First-principles data

r²SCAN gives orthorhombic Nb4Mo3Pt (space group #47) (remark: without LO-TO splitting) a maximum zone-center phonon frequency (no LO-TO splitting) of 255 1/cm.
TASK gives trigonal NaIrS2 (space group #156) a m_e* of 0.49 m₀.
PET-OMat-S (machine-learned potential) gives La4Rh4AgAu (space group C2/m) a speed of sound (shear waves, polycrystal) of 1.374 km s⁻¹ and a Debye temperature Θ_D from the average sound velocity of 160.9 K.
rSCAN gives tetragonal GaAl3N4 (space group #115) (-1.2% biaxial strain in the (001) plane) a calculated lowest direct band-gap energy E_dir of 4.006 eV. When Al0.75Ga0.25N (alloy, wurtzite, P63mc) is measured, the band gap is 5.25 eV (film, 300 K, deep-UV photoluminescence).
vdW-DF3-opt2 gives orthorhombic B4PAsSb2 (space group #38) (+0.75% biaxial strain in the (010) plane) a total energy per atom referenced to zero strain of 1.578 meV atom⁻¹ and an avg. in-plane stress (+ = tension) of 2.224 GPa.
r²SCAN predicts that cubic NbIrSi (space group #216) (remark: doubtful) has a directionally averaged hole effective mass (harmonic mean) of 0.672 m₀.
PBEsol+D3 gives triclinic NaLiH2Se2 (space group #1) (remark: doubtful: it includes the strain energy of another functional's geometry) an E_mix (ref. LiHSe and NaHSe, both Cc) of -10.60 meV atom⁻¹.
PET-OMat-S (machine-learned potential) gives rhombohedral TiSi3C4 (space group #160) a bulk modulus K of 189 GPa.